Benchmark for Sr(NO3)2 (Pa-3)

Transverse speed of sound: calculated: r2SCAN meta-GGA 2.16 km/s | expt.: 2.152 km/s (298 K, Hill average of single-crystal elastic constants)
Debye temperature: calculated: r2SCAN meta-GGA 306 K | expt.: 142 K (single crystal, from elastic constants, counted per formula unit not per atom)
Density: calculated: HSE06 hybrid DFT 2.91 g/cm³; r2SCAN meta-GGA 3 g/cm³; r2SCAN+rVV10 3.08 g/cm³; DFT (PBEsol) 3.02 g/cm³ | expt.: 2.986 g/cm³ (cubic, directly measured density)
Bulk modulus: calculated: B3LYP 28.6 GPa; DFT-LDA 46 GPa; r2SCAN meta-GGA 37 GPa; PBE0 31.4 GPa; HSE06+D3 36.5 GPa; revPBE+D3 29.4 GPa; BLYP 24.6 GPa; HSE06 hybrid DFT 31.1 GPa; revPBE 18.3 GPa; DFT (PBE) 28.9 GPa; DFT (PBEsol) 34.8 GPa; AM05 28.7 GPa; vdW-DF2 34.4 GPa; r2SCAN+D3 39.3 GPa | expt.: 33.7 GPa (at 293 K); 33.66 GPa (293 K, from ultrasonic elastic constants)
Volume: calculated: PBE+D3 13.32 Å³/atom; AM05 13.45 Å³/atom; HSE06 hybrid DFT 13.41 Å³/atom; DFT (PBEsol) 12.92 Å³/atom; vdW-DF2 13.74 Å³/atom; PBE0 13.41 Å³/atom; SCAN 12.78 Å³/atom; r2SCAN+D4 12.84 Å³/atom; LAK 12.92 Å³/atom; DFT-LDA 11.99 Å³/atom; r2SCAN meta-GGA 13.02 Å³/atom; revPBE+D3 13.7 Å³/atom; DFT (PBE) 13.82 Å³/atom; HSEsol 12.77 Å³/atom | expt.: 13.29 Å³/atom (173 K, diffraction); 13.23 Å³/atom (diffraction)
Electronic dielectric constant: calculated: DFT (PBE) 2.49; r2SCANh 2.42; PBE0 2.35; PBE+D3 2.55; revPBE+D3 2.49; r2SCAN meta-GGA 2.47; DFT (PBEsol) 2.61; r2SCAN, on the r2SCAN+D4 structure 2.49; BLYP 2.44; DFT-LDA 2.74; HSE06+D3 2.41; r2SCAN, on the r2SCAN+rVV10 structure 2.51; HSE06 hybrid DFT 2.35; r2SCAN+D3 2.5 | expt.: 2.46